DFT results

crystal & symmetry & case & functional & remark & result & expt. \\
\hline
In2Ga2AlP5 & R3m & Si_P defect (next to 1 Ga and 3 In), 5% Si & r2SCAN & doubtful: the moment doesn't fit the electron count, so bands are partly filled on this k-mesh & theoretical widest gap near the Fermi level 0.726 eV; theoretical gap between filled and empty levels 0.000 eV & - \\
Sb2Se2Te & - & neutral V_Se defect in a sheet, 35-atom cell & HSE03 & - & theoretical widest gap near the Fermi level 0.581 eV; theoretical gap between filled and empty levels 0.581 eV & - \\
KLiSnN2 & P-4m2 & Ga_Sn defect, 1 in 6 & r2SCAN & - & theoretical widest gap near the Fermi level 0.771 eV; theoretical gap between filled and empty levels 0.000 eV & - \\
Nb2W2MoS10 & - & nanosheet & LDA & - & theoretical widest gap near the Fermi level 1.111 eV; theoretical gap between filled and empty levels 0.000 eV & - \\
CuAu-ordered Ga2PAs & - & Sb_As defect, 1 in 8 & r2SCAN & - & theoretical widest gap near the Fermi level 1.300 eV; theoretical gap between filled and empty levels 1.300 eV & undoped Ga2PAs (alloy, F-43m): band gap 2.0 eV (300 K) \\
CaMgH4 & P2_1/m & neutral V_H defect (site 3 of 4), 24-atom cell & PBE0@PBE & doubtful & theoretical widest gap near the Fermi level 1.788 eV & - \\
WSeTe & P-6m2 & - & rev-vdW-DF2 & - & theoretical widest gap near the Fermi level 0.732 eV; theoretical gap between filled and empty levels 0.732 eV & - \\
pyrite-type HAlO2 & - & P_O defect, 1 in 16 & PBE & - & theoretical widest gap near the Fermi level 2.216 eV; theoretical gap between filled and empty levels 0.815 eV & - \\
ZrTiS3Se & P3m1 & Hf_Zr defect, 1 in 4 & r²SCAN+D3(BJ) & - & theoretical widest gap near the Fermi level 0.255 eV; theoretical gap between filled and empty levels 0.255 eV & - \\
HgCd2S2Se & P3m1 & Cu substituting for Cd (next to 1 S and 3 Se), 1 in 8 & HSE06+D3(BJ) & - & theoretical widest gap near the Fermi level 0.878 eV; theoretical gap between filled and empty levels 0.000 eV & - \\
cubic BaZrO3 & Pm-3m & - & PBEsol & - & theoretical widest gap near the Fermi level 3.008 eV; theoretical gap between filled and empty levels 3.008 eV & band gap 5.33 eV (cubic perovskite) \\
HfOS & P213 & - & PBE & - & theoretical widest gap near the Fermi level 2.800 eV; theoretical gap between filled and empty levels 2.800 eV & - \\